Simulation summary

Measurements on BN (hexagonal (h-BN), P63/mmc) find a smallest direct gap of 6.4 eV (film, 300 K, photocurrent spectroscopy). We ran r²SCAN on c-boron nitride (under uniaxial strain of +1.2% in the [111] direction) and found that its calculated Eg^dir is 9.181 eV.
We ran HSE on NiPtAs2 (nickel platinum arsenide) [P-3m1, no. 164] and found that its lowest zone-centre optic mode frequency (negative when imaginary) is 81.90 cm-1.
When A15 Mo3Sn [Pm-3n, no. 223] is calculated with r²SCAN, the cell volume per atom is 16.5 A^3/atom.
We ran DFT-LDA on intermetallic Rh7Ga [Fm-3m, no. 225] (remark: doubtful) and found that its N(E) within ~0.2 eV of EF is 1.124 states/eV per atom.